Lattice constant a, by material and method

WOBr4 (I4)
- calculated, r²SCAN+rVV10: 9.048 Å
- expt.: 8.96 Å

CuNi2S4 (Fd-3m)
- calculated, DFT-PBE: 9.597 Å
- expt.: 9.52 Å (fletcherite)

SmNi9In2 (P4/mbm)
- calculated, DFT-PBE: 8.245 Å
- expt.: 8.236 Å (YNi9In2 type)

La2Zn6Ge3 (P-62m)
- calculated, DFT-r2SCAN: 7.675 Å
- expt.: 7.709 Å (X-ray powder diffraction)

bcc Rb
- calculated, DFT-r2SCAN: 5.745 Å
- calculated, DFT (LDA): 5.377 Å
- calculated, RPBE: 5.859 Å
- calculated, DFT-PBE: 5.666 Å
- calculated, PBE0: 5.734 Å
- calculated, DFT-HSE06: 5.728 Å
- calculated, vdW-DF-cx: 5.624 Å
- calculated, DFT-PBEsol: 5.565 Å
- expt.: 5.61 Å (bcc)
- expt.: 5.62 Å (bcc, equilibrium value at absolute zero)

KDyS2 (R-3m)
- calculated, DFT-PBE: 4.063 Å
- expt.: 4.032 Å (single crystal, single-crystal X-ray diffraction)
- expt.: 4.03 Å (α-NaFeO2 type, X-ray diffraction)

SrCo2P2 (I4/mmm)
- calculated, DFT-PBEsol: 3.728 Å
- expt.: 3.794 Å (uncollapsed tetragonal ThCr2Si2-type, 300 K, single crystal XRD)

C15 MgCu2
- calculated, DFT-PBE: 7.049 Å
- calculated, DFT-PBEsol: 6.942 Å
- calculated, optB86b-vdW: 6.998 Å
- calculated, DFT-HSE06: 7.07 Å
- calculated, r²SCANh: 6.985 Å
- calculated, PBE+D3: 6.91 Å
- calculated, DFT-r2SCAN: 6.961 Å
- calculated, DFT (LDA): 6.842 Å
- expt.: 7.05 Å (cubic Laves, MgCu2 type)
- expt.: 7.03 Å (C15 (Cu2Mg type))
- expt.: 7.08 Å (C15)
- expt.: 7.04 Å (Cu2Mg type (C15))